Volume: calculated and measured

C22H25Br2NO2S2Si (P-1)
- calculated, rVV10: 10.74 Å³/atom
- calculated, MACE-MPA-0+D3(BJ) (machine-learned potential): 11.85 Å³/atom
- lab: 11.69 Å³/atom (293 K, diffraction)

Li8SiO6 (P63cm)
- calculated, r2SCAN+rVV10: 8.79 Å³/atom
- calculated, LDA: 8.453 Å³/atom
- calculated, HSE06: 8.86 Å³/atom
- calculated, r2SCAN: 8.86 Å³/atom
- calculated, PBEsol: 8.933 Å³/atom
- lab: 9.03 Å³/atom (diffraction)

Na2TiCl4 (Pbam)
- calculated, PBE: 23.04 Å³/atom
- calculated, r2SCAN+U+rVV10: 22.34 Å³/atom
- calculated, r2SCAN: 22.58 Å³/atom
- calculated, r2SCAN+U: 22.88 Å³/atom
- lab: 22.92 Å³/atom (diffraction)

RbLiBr2 (Cmcm)
- calculated, r2SCAN: 31.65 Å³/atom
- calculated, r2SCAN+rVV10: 30.65 Å³/atom
- calculated, the RPA on the volume (on r2SCAN's orbitals): 30.35 Å³/atom
- lab: 31.56 Å³/atom (diffraction)